First-principles data

| Formula | Space group | System | Theory | Remark | Calculated E_g^dir [eV] | lab value |
|---|---|---|---|---|---|---|
| GeBi2Te4 | R-3m | sheet, 1 layer | r2SCAN+rVV10 | - | 1.244 | bulk GeBi2Te4 (R-3m): band gap 0.2 eV |
| In2SeS | R3m | 2D sheet, 4 layers | DFT (PBE) | - | 0.758 | - |
| β-HgS | F-43m | (110) surface, 12.5 Å film | hybrid DFT (HSE06) | - | 1.248 | HgS (F-43m): optical gap 0.54 eV (film, absorption edge from transmission and reflection) |
| (010) Al4PAs2Sb surface | Cm | 8.1 Å film | hybrid DFT (HSE06) | - | 1.956 | - |
| (0001) α-quartz GeO2 surface | - | 9.4 Å film | hybrid DFT (HSE06) | - | 4.788 | bulk GeO2 (hexagonal, quartz type, P3121): band gap 6.6 eV |
| (10-10) cinnabar-type HgTe surface | - | 6.5 Å film | HSE06@PBE | - | 1.262 | bulk HgTe (F-43m): band gap 0.0 eV (300 K) |
| (110) alpha-CsCl surface | Pm-3m | 8.4 Å film | hybrid DFT (HSE06) | - | 5.336 | bulk CsCl (Pm-3m): band gap 8.3 eV |
| GeSi3 | R3m | - | MS2 | - | 1.729 | - |
| (010) Cs2HfS3 surface | P2_1/m | 3.9 Å film | HSE06@PBE | - | 3.680 | - |
| (010) Ga3Al2As2Sb3 surface | Cm | 6.3 Å film | DFT (PBEsol) | doubtful: the gap is so narrow that the bands may be crossed or inverted | 0.230 | - |
| (110) zinc blende GaN surface | F-43m | 4.8 Å film | PBE0@PBE | - | 3.518 | bulk GaN (zincblende, F-43m): band gap 3.28 eV |
| wurtzite AlN | P63mc | (10-10) surface, 10.8 Å film | HSE06@PBE | - | 4.039 | bulk AlN (wurtzite, P63mc): band gap 6.2 eV (300 K, direct) |
| (110) zinc blende ZnS surface | - | 9.6 Å film | revPBE+D3 | - | 2.430 | bulk ZnS (zinc blende, F-43m): band gap 3.7 eV |
| BiSeI | Pnma | - | HSE06@PBE | - | 2.245 | BiSeI (Pnma): smallest direct gap 1.39 eV (film, room-temperature photoluminescence peak) |
| Sr2HfSnO6 | I4/m | - | DFT (r2SCAN) | - | 4.986 | - |
| (11-20) Hg2AsI surface | R3m | 4.4 Å film | DFT (LDA) | - | 1.994 | - |